Computed values

crystal & space group & case & observed & functional & remark & result \\
\hline
Ni8PdAuSn2 & P-1 & - & - & AM05 & - & density of states within about 0.4 eV of the Fermi level 1.388 states/eV per atom \\
(010)-oriented InNa5O4 surface & #59 & 11.4 Å slab & - & r2SCAN+D4 & - & ionization potential 3.7 eV \\
(100)-oriented Co2CaP2 surface & #129 & 3.8 Å slab & - & BEEF-vdW & - & theoretical band gap 0.0 eV \\
AlGa7Te4Se4 & #156 & Si substitutional on Ga (site 5 of 7), 1 of 21 replaced & - & r2SCAN+D3(BJ) & - & substitution energy 1.6 eV \\
Hf2Sb & I4/mmm & (001) surface, 4.7 Å film & - & PBEsol & - & theoretical band gap 0.0 eV \\
MnHf2Ba3O9 & #164 & neutral Ba vacancy (site 2 of 2), periodic cell with 30 atoms & - & PBEsol & - & net spin moment of the cell 4 μB; largest spin moment on one atom 2.155 μB \\
monoclinic scandium oxide fluoride & - & - & - & PBEsol & - & theoretical smallest direct gap 4.654 eV \\
Hg3Zn2Te5 & Cm & Ga substituting for Zn, 1 in 6 & - & PBEsol & doubtful & substitution energy 0.7 eV \\
Ta5Mo2 & R-3m & (0001) surface, 13.0 Å film & - & PET-MAD-S 1.6 (machine-learned potential) & - & surface energy 3.5 J/m² \\
Nb2Zr3Ge3 & #193 & In substitutional on Ge, 1 of 12 replaced & - & HSE06 & - & density of states within about 0.4 eV of the Fermi level 0.432 states/eV per atom \\
Cd4S2TeSe & I-4 & - & - & PET-OMat-S+D3(BJ) (machine-learned potential) & - & volume 28 Å³ per atom \\
karrooite (MgTi2O5) & Cmcm & S substituting for O (next to 1 Mg and 3 Ti), 1 in 30 & - & HSE06 & - & substitution energy 4.8 eV \\
Mo2Ta & #227 & - & - & r2SCAN+SOC & - & density of states within about 0.4 eV of the Fermi level 0.863 states/eV per atom \\
ScHfZr2N & P2/m & Sn substituting for Zr, 1 in 12 & - & PBEsol & - & substitution energy 1.0 eV \\
GaZn3AgS5 & #1 & B substitutional on Zn (site 1 of 6), 1 of 12 replaced & - & GAM & - & net spin moment of the cell 0.999 μB; largest spin moment on one atom 0.284 μB \\
Zr3O & #182 & - & Zr3O (R-3c): volume = 17.83 Å³/atom (diffraction) & SG4 & - & volume 17 Å³ per atom \\
Al2PAs & #115 & neutral As antisite on the P site, pure-element reservoirs, 32-atom supercell & - & r²SCAN & - & defect formation energy 0.2 eV \\
WTi2SiC4 & P3m1 & (11-20) surface, 4.8 Å film & - & SOGGA & - & ionization potential 4.2 eV \\
RhCuCa3O6 & #15 & - & - & PBEsol & - & largest spin moment on one atom 0.343 μB \\
(11-20)-oriented MnBaP2Se8 surface & #147 & 9.1 Å slab & - & WC & - & ionization potential 5.2 eV \\
TiCu2Al & P63/mmc & Mn substituting for Cu, 1 in 16 & - & HSE06 & doubtful: the average over energy may be far from the value at the Fermi level itself, and can even change the other way & density of states within about 0.4 eV of the Fermi level 0.333 states/eV per atom \\
Al2Ta3C & #213 & - & - & WC & doubtful: it includes the strain energy of another functional's geometry & energy of formation -0.5 eV per atom \\
(001)-oriented VIn2O5 surface & #63 & 10.3 Å slab & - & r²SCAN & - & surface energy 0.6 J/m² \\
IrRu4 & #166 & neutral N in an interstitial position, supercell of 35 atoms, under ruthenium-rich conditions & - & r2SCAN-L & doubtful: it includes the strain energy of another functional's geometry & defect formation energy 0.7 eV \\
Zr3TaSi2 & Fmm2 & W substituting for Ta, 1 in 6 & - & PBEsol & - & density of states within about 0.4 eV of the Fermi level 0.478 states/eV per atom \\
CuAg2AsSe4 & #82 & P substitutional on As, 1 of 5 replaced & - & HSE06 & - & theoretical gap between filled and empty levels 0.743 eV \\
(110)-oriented TlLiSe2 surface & #122 & 10.5 Å slab & - & WC & doubtful: it includes the strain energy of another functional's geometry & surface energy 0.3 J/m² \\
(001)-oriented Al3CuRu2 surface & #51 & 12.6 Å slab & - & HSE12s & - & work function 4.8 eV \\
AlGa7N5As3 & #1 & P substitutional on N (site 3 of 5), 1 of 10 replaced & - & PBEsol & doubtful: it relaxed to a cell whose proportions differ from the given one's by over 8% & density of states within about 0.4 eV of the Fermi level 0.097 states/eV per atom \\
wurtzite-derived MoZn3N4 & - & Hg substitutional on Zn (site 2 of 2), 1 of 12 replaced & - & r2SCAN+D3(BJ)-ATM & - & theoretical widest gap near the Fermi level 2.215 eV; theoretical gap between filled and empty levels 2.215 eV \\
MoTa & #99 & neutral Ta vacancy (next to 8 Mo), supercell of 24 atoms, under tantalum-rich conditions & - & PET-MAD-S 1.6 (machine-learned potential) & - & defect formation energy 4.8 eV \\
Fe4Si7Ge & #44 & - & - & r²SCAN & - & mean distance from Si to its 3 nearest neighbours 2.229 Å \\